First-principles data

| Crystal | Space group | System | Theory | Remark | Average volume per atom [Å³ per atom] | measured |
|---|---|---|---|---|---|---|
| NaSi | Fm-3m | - | GGA-PBE | - | 25.3 | NaSi (C2/c): volume = 24.23 Å³/atom (293 K, diffraction) |
| ZnSnO2 | P4mm | - | PBE+D3(BJ) | - | 16.7 | - |
| B2 CoAl | Pm-3m | - | GGA-PBEsol | - | 11.2 | - |
| cubic K₂ReBr₆ | - | -2% (111) biaxial strain | GGA-PBE | not the ground state | 32.7 | unstrained K2ReBr6 (Fm-3m): volume = 31.65 Å³/atom (diffraction) |
| monoclinic Mn-Fe-Ni compound MnFeNi | Cm, No. 8 | - | MEAM (force field) | - | 11.7 | - |
| rhombohedral Ag₂BiAsO₆ | R3, No. 146 | - | MACE-MPA-0 (machine-learned potential) | doubtful: it relaxed to a cell whose proportions differ from the given one's by over 8% | 14.1 | - |
| orthorhombic Fe-Co-Pd-Ni compound FeCoPdNi | Pmmm, No. 47 | - | vdW-DF-cx | - | 11.8 | - |
| tetragonal Mo₅Si₃ | - | +0.5% (001) biaxial strain | GGA-PBE | - | 14.5 | unstrained Mo5Si3 (I4/mcm): volume = 14.17 Å³/atom (diffraction) |